DFT results

## Bi2Sb2STe5 [Cm], isolated sheet, 1-layer-thick film
SCAN results
ionisation energy: 5.17 eV

## Ga4Se3S [Cm]
HSE06+D3(BJ) results
heat of formation: -0.71 eV atom⁻¹

## In3GaAl2As6 [Cm], neutral As-site vacancy (next to 2 Ga and 2 In), 36-atom supercell, elemental reference states
OFR2 results
remark: doubtful: it includes the strain energy of another functional's geometry
ΔEf: 2.96 eV

## ZrBrCl, neutral Br antisite on the Cl site in a sheet, 36-atom simulation cell
r2SCAN meta-GGA results
ionisation energy: 4.62 eV

## Ca2PdIn(110) surface [P4/mmm], slab thickness = 7.4 Å
r²SCAN+SOC results
calculated band gap: 0.00 eV

## α-ditantalum carbide, substitutional Ga on the Ta site, 1 out of 18
r2SCAN meta-GGA results
substitutional energy: 2.83 eV

## HfZrN2 [Pmmn], neutral Zr vacancy, 32-atom cell
r2SCAN meta-GGA results
DOS within ~0.4 eV of EF: 0.259 states/eV per atom

## Zn2GeO4 (zinc orthogermanate) [I-42d]
r2SCAN meta-GGA results
cell volume per atom: 12.1 Å³ per atom
observed: Zn2GeO4 (R-3): volume 13.41 Å³/atom (diffraction)

## CoC4N2H8O4 [C2/m]
rVV10 results
maximum atom-resolved spin moment: 2.580 μB

## D024 ZrPt3
PET-OMAD-S (machine-learned potential) results
heat of formation: -1.07 eV atom⁻¹
observed: formation enthalpy -552 kJ/mol (298 K)

## Os2O2Br3Cl [C2]
r²SCAN+D3(BJ) results
cell volume per atom: 20.4 Å³ per atom

## BaYPt2P2(11-20) surface [P-3m1], slab thickness = 4.1 Å
v2-sregTM results
remark: doubtful
DOS within ~0.2 eV of EF: 0.423 states/eV per atom

## Cd3S2Se [Immm], neutral O interstitial, 30-atom supercell, elemental reference states
r²SCAN+D3(BJ) results
remark: doubtful: it includes the strain energy of another functional's geometry
ΔEf: -0.85 eV

## Al5P4Sb(010) surface [Cm], slab thickness = 4.0 Å
DFT (PBEsol) results
ionisation energy: 5.74 eV

## rock salt strontium sulphide(001) surface, slab thickness = 12.0 Å
DFT-LDA results
ionisation energy: 4.78 eV

## hexagonal close-packed aluminium, Zn on a lattice site, 1 out of 48
r²SCAN+SOC results
DOS within ~0.4 eV of EF: 0.393 states/eV per atom

## HfRhPtIn(100) surface [I-4m2], slab thickness = 6.3 Å
DFT (PBEsol) results
electron work function: 4.26 eV

## TaCo(10-10) surface [P63/mmc], slab thickness = 8.6 Å
r2SCAN meta-GGA results
calculated band gap: 0.00 eV

## low quartz (silicon dioxide), (0001) surface, slab thickness = 5.5 Å
HSE06@PBE results
electron affinity: 4.12 eV
observed: SiO2 (amorphous): electron affinity 0.9 eV (298 K)

## Pb2Sn8Se5Te5 [P1]
r2SCAN meta-GGA results
a-axis length: 4.388 angstrom
b-axis length: 9.059 angstrom
c-axis length: 15.84 angstrom

## Ni2AuCuPb4 [P2/m]
HSE06 hybrid DFT results
DOS within ~0.4 eV of EF: 0.420 states/eV per atom

## TaTi2Fe3As3 [Amm2]
DFT-LDA results
calculated band gap: 0.00 eV

## FeZn [P4/mmm], (110) surface, 5.4 Å film
HSE06 hybrid DFT results
remark: doubtful: the cells may be in different spin or electronic states, so their differences needn't come from the stated change
electron work function: 4.20 eV

## wolframite-type indium orthovanadate [P2/c]
DSH results
calculated maximum gap around the Fermi energy: 3.743 eV
calculated E_LUMO − E_HOMO: 3.743 eV

## Ca2LaGa6(10-10) surface [P6/mmm], slab thickness = 6.4 Å
DFT (PBEsol) results
average nearest-neighbour interatomic distance: 2.724 angstrom
distance between the top and bottom atomic planes of the slab: 4.354 angstrom
shortest interatomic distance d_min: 2.475 angstrom

## InGaNAs [Pmc21]
DFT-LDA results
calculated band gap: 0.00 eV

## TiCu2Sb [P4/mmm], neutral Ti antisite on the Sb site, 32-atom supercell, elemental reference states
SG4 results
remark: doubtful: it includes the strain energy of another functional's geometry
ΔEf: 1.44 eV

## CoIn6Bi2(10-10) surface [P-62m], slab thickness = 13.8 Å
r2SCAN meta-GGA results
E_surf: 0.32 J/m2

## Fe (elemental iron) [P6/mmm], (11-20) surface, slab thickness = 3.8 Å
PBEsol+SOC results
electron work function: 4.73 eV
observed: Fe (Im-3m): work function 4.63 eV (photoelectric threshold)

## CaRuO3 [Pnma], (001) surface, 7.9 Å film
DFT (PBEsol) results
remark: doubtful
E_surf: 1.37 J/m2

## V5Ru6Zn [Cmmm]
WC results
DOS within ~0.4 eV of EF: 1.092 states/eV per atom

## Mg12Sc [I4/mmm], substitutional Zn on the Mg site (10-fold site), 8.33% Zn substitution
DFT (PBEsol) results
DOS within ~0.4 eV of EF: 0.461 states/eV per atom